Computed values

Calculations on zirconium germanate in P$\bar{4}$m2, no. 115 with SevenNet-l3i5 (machine-learned potential) yield an average volume per atom of 11 Å^3/atom. In the lab, ZrGeO4 (I41/a) shows a volume of 10.41 Å³/atom (diffraction).
Calculations on SnHfSe$_4$ in P2/m, no. 10 with LDA yield a D(E) averaged from about 0.2 eV below to about 0.2 eV above E$_F$ of 0.251 states/eV per atom.
With LDA, we obtain for Sn$_2$SSe$_2$Te in P3m1, no. 156 (remark: doubtful: it includes the strain energy of another functional's geometry) a formation enthalpy of -0.1 eV atom⁻¹.
Calculations on MoZrHf$_2$O$_8$ in Amm2, no. 38 with mBJ yield a calculated E$_g$ of 2.5 eV.